DFT results

- γ-Si3N4 (Fd-3m), +1.6% biaxial strain in the (110) plane, other dimensions held: BLYP calculated minimum vertical band gap 3.316 eV [lab value: unstrained Si3N4 (Fd-3m): band gap 4.85 eV (powder, soft X-ray emission and absorption)]
- GaAlO3 (No. 148), uniaxial strain ε = +1.2% along [0001]: DFT (PBE) calculated minimum vertical band gap 3.844 eV [lab value: GaAlO3 (alloy, R-3c): band gap 6.45 eV (film, XPS energy-loss onset)]
- KCl: HSE06@PBE calculated minimum vertical band gap 6.545 eV [lab value: band gap 8.7 eV]
- Sb2STe2, two-dimensional crystal, in-plane ε_xx = ε_yy = +0.75%: LAK calculated minimum vertical band gap 0.978 eV
- LiNbO3 (No. 12), uniaxial strain ε = -0.5% along [010]: PBE0@PBE calculated minimum vertical band gap 6.428 eV [lab value: unstrained LiNbO3 (R3c): smallest direct gap 4.0 eV (single crystal, 298 K, direct transition)]
- ordered Mg0.25Cd0.5Hg0.25Te (No. 8): PBE0@PBE calculated minimum vertical band gap 1.933 eV
- B1 LiH, uniaxial strain ε = +2% along [111]: DFT (PBE) calculated minimum vertical band gap 2.998 eV
- ordered SnS1.5Te0.5 (No. 5): DFT (PBEsol) calculated minimum vertical band gap 1.194 eV